DFT results

- CsCr5Te2S6 [C2/m]: r2SCAN formation energy -0.99 eV per atom
- Cs3NiO2(CO3) [P-1]: r2SCAN+U V/N 21.6 Å^3/atom
- Cs2KAgO2 [Pnnm]: r2SCAN+rVV10 formation energy -1.05 eV per atom
- Cu4TiSe4 [P-43m]: PBE calculated band gap 1.22 eV; vs lab value: smallest direct gap 1.35 eV (cubic, Cu-disordered, powder, UV-Vis spectrophotometry)
- FeF3 [P6_3/mmc]: r2SCAN+U V/N 14.4 Å^3/atom; vs lab value: FeF3 (R-3c): volume 12.98 Å³/atom (diffraction)
- CsHgOBr [Pnma]: r2SCAN+rVV10 mass per unit volume 6.35 g/cm³, ΔE vs. competing phases 37 meV/atom, E_coh 2.68 eV per atom
- yavapaiite-type BaMo(PO4)2: r2SCAN+rVV10 magnetic moment 0.00 Bohr magnetons per atom
- LiVH3 [R-3c]: r2SCAN V/N 8.3 Å^3/atom
- Na2Tl4SCl4 [P4/mnc]: DD-r2SCANH with spin-orbit coupling calculated band gap 2.27 eV
- ScCo3B2 [P6/mmm]: r2SCAN shear modulus 144.2 GPa, Young modulus 358 GPa
- NaNi3GaO5 [P21/m]: r2SCAN formation energy -1.50 eV per atom
- Li3PSe4 [P-43m]: HSEsol V/N 22.5 Å^3/atom